DFT results

According to BEEF-vdW, Sc6BiAs2Se3 (C2/m) has a cell volume per atom of 22.0 A^3/atom.
At the PBEsol level, Mg1 O6 Sb2 (#162) shows a cell volume per atom of 11.8 A^3/atom. When Mg1 O6 Sb2 (P42/mnm) is measured, the volume is 10.97 Å³/atom (diffraction).
According to LDA, palladinite (PdO) (+2% uniaxial strain along [001]) has a cell volume per atom of 12.0 A^3/atom. In experiments on unstrained PdO (P42/mmc), the volume is 12.23 Å³/atom (diffraction).
According to r2SCAN, zinc-blende ZnS (F-43m) (-2% biaxial strain in the (110) plane) has a cell volume per atom of 19.1 A^3/atom. As measured, unstrained ZnS (F-43m) has a volume of 19.84 Å³/atom (diffraction).
At the HSE06 level, Sr3Al2O6 (I4/mmm) (at 6 GPa) shows a cell volume per atom of 12.3 A^3/atom.
According to r2SCAN, HfScB4 (P6/mmm) has a cell volume per atom of 10.0 A^3/atom.
According to HSE06, InGa3P4 (Pm) (at 6 GPa) has a cell volume per atom of 20.3 A^3/atom.
At the PBEsol level, Bi1 Li3 S1 Se3 (#8) shows a cell volume per atom of 24.3 A^3/atom.
According to LDA, Na1 S1 Tl1 (#156) has a cell volume per atom of 24.7 A^3/atom.
According to r2SCAN, Zr2RuSi2 (Immm) (+1% uniaxial strain along [001]) has a cell volume per atom of 16.8 A^3/atom.
According to PBEsol, SnGeSi (P3m1) has a cell volume per atom of 25.5 A^3/atom.
According to LDA, Al1 Ga1 Ni2 (#123) has a cell volume per atom of 11.4 A^3/atom.
At the PET-OMAD-S (machine-learned potential) level, Bi2 Ga3 In1 P2 (#115) shows a cell volume per atom of 26.6 A^3/atom.
According to PBEsol, C4 Ca3 Fe4 La1 (#107) has a cell volume per atom of 15.9 A^3/atom.
According to HSE06, Si4 Ti1 W1 (#129) has a cell volume per atom of 13.6 A^3/atom.
At the r²SCAN+rVV10 level, Ca1 La1 Ni2 Si4 (#38) shows a cell volume per atom of 17.2 A^3/atom.
According to MS-B86bl, Co1 Fe1 Si1 Ti1 (#216) (-0.75% biaxial strain in the (001) plane) has a cell volume per atom of 11.5 A^3/atom.
At the r2SCAN level, Co2 Fe1 Pb1 (#225) shows a cell volume per atom of 14.0 A^3/atom.
At the SCAN+rVV10 level, Au1 Cd4 Zr1 (#191) shows a cell volume per atom of 19.8 A^3/atom.
At the HSE06 level, Zr2N2Se (P63/mmc) (at 12 GPa) shows a cell volume per atom of 14.2 A^3/atom.
According to HSE06, Cu3 Ga1 O6 Y2 (#12) has a cell volume per atom of 13.8 A^3/atom.
At the r²SCAN+D3(BJ)-ATM level, Ba4 Br1 H1 N2 (#166) shows a cell volume per atom of 26.3 A^3/atom.
According to PBEsol, H6 Li2 Pt1 (#225) has a cell volume per atom of 8.0 A^3/atom.
At the r²SCANh level, PbBiO2F (P21/m) shows a cell volume per atom of 18.1 A^3/atom.